- GaAl2B2N5 in R3m, uniaxial [0001] strain of -3.6%: SevenNet-l3i5 (machine-learned potential) volume per atom 8.8 Å3/atom
- rocksalt NaBr in Fm-3m: PBE volume per atom 27.6 Å3/atom; vs experiment: volume 26.64 Å³/atom (diffraction)
- Pb2ZrTiO6 in I4/m, biaxially strained by +0.8% in the (001) plane: PBEsol volume per atom 13.1 Å3/atom
- fluorite-type PtAl2: PBEsol volume per atom 17.2 Å3/atom; vs experiment: volume 17.20 Å³/atom (diffraction)
- BaYAs in I4/mmm, biaxially strained by +2% in the (110) plane: PET-OMAD-S (machine-learned potential) volume per atom 28.2 Å3/atom
- RbAgCuBr4 in P4_2/mmc, biaxially strained by -1% in the (100) plane: RPBE volume per atom 36.9 Å3/atom
- stishovite (SiO2) in P4_2/mnm, pressure: 8 GPa: MACE-MPA-0+D3(BJ) (machine-learned potential) volume per atom 7.8 Å3/atom; vs experiment: SiO2 (P42/mnm) at ambient pressure: volume 7.76 Å³/atom (diffraction)
- rocksalt CaTe: LAK volume per atom 33.4 Å3/atom; vs experiment: volume 31.93 Å³/atom (diffraction)
- W4S5Se3 in Pm: PBE+D3(BJ) volume per atom 18.3 Å3/atom
- HfWC2 in R-3m: LDA volume per atom 10.9 Å3/atom
- YLuAl2O6 in P2_1/c: r2SCAN volume per atom 12.0 Å3/atom
- Ba2TiSnO6 in P4/mmm: LDA volume per atom 13.1 Å3/atom
- Ru4GeSi3 in R3, +1.5% uniaxial strain along [0001]: MACE-MPA-0 (machine-learned potential) volume per atom 13.7 Å3/atom
- CuPt-ordered In2PAs in R3m: MACE-MPA-0+D3(BJ) (machine-learned potential) volume per atom 27.2 Å3/atom
- K2TaNbO6 in R3m, biaxially strained by +2.25% in the (0001) plane: PBE volume per atom 13.7 Å3/atom
- Cu2PbO2 in C2/c: PET-OMat-S (machine-learned potential) volume per atom 15.5 Å3/atom; vs experiment: volume 15.08 Å³/atom (diffraction)
- L12-ordered Fe3Pt, pressure: 3 GPa: RPBE volume per atom 13.3 Å3/atom; vs experiment: Fe3Pt (Pm-3m) at ambient pressure: volume 12.97 Å³/atom (diffraction)
- InGaN2 in P-4m2: PBEsol volume per atom 13.3 Å3/atom
- TlSbO2 in P4mm, biaxially strained by -0.75% in the (001) plane: MACE-MPA-0+D3(BJ) (machine-learned potential) volume per atom 19.7 Å3/atom
- SnSiGe2 in I-42d, biaxially strained by +3% in the (001) plane: PBEsol volume per atom 25.3 Å3/atom
- fluorite-type NiSi2, uniaxial [001] strain of -2.4%: TPSS volume per atom 13.0 Å3/atom; vs experiment: unstrained NiSi2 (Fm-3m): volume 13.17 Å³/atom (diffraction)
- PtNi3 in Cmmm: MACE-MPA-0 (machine-learned potential) volume per atom 12.3 Å3/atom
- BaCa2PAs in P4mm, biaxially strained by -0.8% in the (100) plane: SevenNet-l3i5 (machine-learned potential) volume per atom 36.9 Å3/atom
- MoAg in Cmmm, biaxially strained by -1.6% in the (001) plane: PBEsol volume per atom 15.4 Å3/atom